First-principles data

We ran HSE06@PBE on a nanosheet of Al$_{4}$InGaTe$_{3}$Se$_{3}$ and found that its ionization potential is 5.93 eV. When a sheet of In3Se2S (space group Cm) (2 layers) is calculated with PBE+D3(BJ), the ionization potential is 5.76 eV. When ordered Ba$_{0.5}$Sr$_{0.5}$AlAs (space group Pm) is calculated with GGA-PBEsol, the lattice constant a is 5.355 Å, the lattice constant b is 4.199 Å and the lattice constant c is 7.204 Å. We ran revPBE on the (100) surface of Ni2Si (space group Pnma) (4.9 Å film) and found that its density of states within about 0.2 eV of the Fermi level is 0.766 states/eV per atom. When the (10$\bar{1}$0) Zr$_{3}$CN$_{2}$ surface (space group P$\bar{3}$m1) (8.5 Å film) is calculated with GGA-PBEsol, the work function is 3.63 eV. We ran GGA-PBEsol on ordered Ta$_{0.5}$Nb$_{0.5}$P (space group Pc) and found that its energy of mixing from NbP and TaP in the I41md structure is -1.568 meV/atom. We ran GGA-PBEsol on Cu substituting for Mg in Cs2Mg2Br3I3 (space group P-6m2) (1 in 6) and found that its lattice constant a is 7.883 Å, its lattice constant c is 6.716 Å, its mean distance from the doped site to its 6 nearest neighbours is 2.726 Å and its change in volume per atom is -1.048 %. We ran GGA-PBEsol on ordered PbTe$_{0.25}$S$_{0.75}$ (space group Pm$\bar{3}$m) and found that its formation energy is -0.43 eV per atom. When a neutral indium interstitial in InAlO$_{3}$ (space group R3m) (35-atom cell) is calculated with RPBE, the largest spin moment on one atom is 0.194 μB. We ran r²SCAN on ZrTiO4 (space group Pmc21) and found that its theoretical widest gap near the Fermi level is 3.190 eV and its theoretical gap between filled and empty levels is 3.190 eV. Measurements on ZrTiO4 (alloy, Pbcn) find a band gap of 3.65 eV (diffuse reflectance at room temperature). We ran DFT-LDA on a nanosheet of ZrNCl (space group R$\bar{3}$m) (1 layer) and found that its mean electron effective mass is 0.59 electron masses. When a (11$\bar{2}$0) thin film of KBiS$_{2}$ (about 10 Å thick, with Ag for the outermost K) is calculated with DFT-LDA, the electron affinity is 4.86 eV. When AgTe$_{3}$ (space group Im$\bar{3}$m) is calculated with revPBE+D3(BJ), the bulk modulus is 63 GPa. We ran r2SCAN+rVV10 on SnPbTe$_{2}$ (space group P4/mmm) (remark: doubtful: the cell and its end members may not have kept one structure) and found that its energy of mixing from SnTe and PbTe in the Fm-3m structure is 7.372 meV/atom. We ran SevenNet-0 (machine-learned potential) on the (100) TiGeSb surface (space group P4/nmm) (5.5 Å film) and found that its surface energy is 1.01 J/m². We ran PBE+D3(BJ) on a neutral hydrogen interstitial in LiOH (space group P4/nmm) (48-atom cell, from the pure elements) (remark: doubtful: the cell isn't fully relaxed) and found that its formation energy is 2.53 eV. We ran r²SCAN on a nanosheet of CoPd$_{5}$I$_{2}$ (space group I4/mmm) (2 layers) (remark: doubtful: the cells may be in different spin or electronic states, so their differences needn't come from the stated change) and found that its density of states within about 0.2 eV of the Fermi level is 0.866 states/eV per atom, its spin polarisation near the Fermi level is -38.76 % and its largest spin moment on one atom is 2.487 μB. We ran HSE06@PBE on ordered InGa$_{0.5}$Al$_{0.5}$Se$_{3}$ (space group Cm) and found that its theoretical band gap is 1.62 eV. When the (001) surface of Pd (space group Fm-3m) (17.6 Å film) is calculated with r²SCAN, the mean distance to the nearest neighbour is 2.754 Å, the distance between the film's outermost nuclei is 15.56 Å and the shortest distance between two atoms is 2.746 Å. We ran r2SCAN+D3(BJ) on a nanosheet of In$_{2}$Ga$_{4}$Se$_{3}$S$_{3}$ (space group Cm) (1 layer) and found that its mean distance to the nearest neighbour is 2.406 Å, its height between the outermost atoms is 5.085 Å, its lattice constant a is 3.742 Å and its lattice constant b is 19.52 Å. When the (110) W$_{2}$CoNi surface (space group Pmmm) (6.4 Å film) is calculated with GGA-PBEsol, the theoretical band gap is 0.00 eV. We ran GGA-PBEsol on the (010) surface of beta-ZrSi (space group Cmcm) (19.8 Å film) and found that its surface energy is 2.25 J/m². When the (11$\bar{2}$0) Ni$_{2}$Al$_{5}$ surface (space group R$\bar{3}$m) (5.7 Å film) is calculated with GGA-PBE, the work function is 4.27 eV. When mercury on the zinc site in Zn$_{2}$Al$_{5}$ (space group C2/m) (1 in 10) is calculated with PBE+D3, the density of states within about 0.4 eV of the Fermi level is 0.357 states/eV per atom. We ran r²SCAN on rock-salt PbSe (space group Fm-3m) and found that its theoretical band gap is 0.67 eV. Measurements on it find a band gap of 0.27 eV (cubic, 300 K). When neutral antisite selenium on the tungsten sublattice in ordered W$_{0.5}$Mo$_{0.5}$SeTe (space group P$\bar{6}$m2) (24-atom cell, from the pure elements) is calculated with r2SCAN+rVV10 (remark: doubtful: it includes the strain energy of another functional's geometry), the formation energy is 3.75 eV. When the (010) orthorhombic Mo$_{2}$C surface (6.1 Å film) is calculated with MACE-MPA-0 (machine-learned potential), the surface energy is 2.92 J/m². We ran DFT-LDA on the (001) AuAg$_{3}$ surface (space group C2/m) (9.8 Å film) and found that its density of states within about 0.2 eV of the Fermi level is 0.273 states/eV per atom. We ran GGA-PBEsol on boron on the carbon site in beta-K$_{2}$CO$_{3}$ (space group C2/c) (12.5% B) and found that its net spin moment of the cell is 0.996 μB and its largest spin moment on one atom is 0.184 μB. We ran MACE-MPA-0+D3(BJ) (machine-learned potential) on Sn$_{3}$S$_{2}$Se$_{4}$ (space group Cm) and found that its volume is 24.5 Å³ per atom. We ran DFT-LDA on gallium on the silicon site (site 3 of 5) in ordered Sn$_{0.25}$Si$_{1.25}$Ge$_{0.5}$C (space group P3m1) (5% Ga) and found that its density of states within about 0.4 eV of the Fermi level is 0.117 states/eV per atom. We ran r²SCAN on cubic BAs (space group F-43m) and found that its theoretical band gap is 1.38 eV. Measurements on it find a band gap of 1.82 eV (cubic (zinc blende), single crystal, 300 K, UV-visible absorption).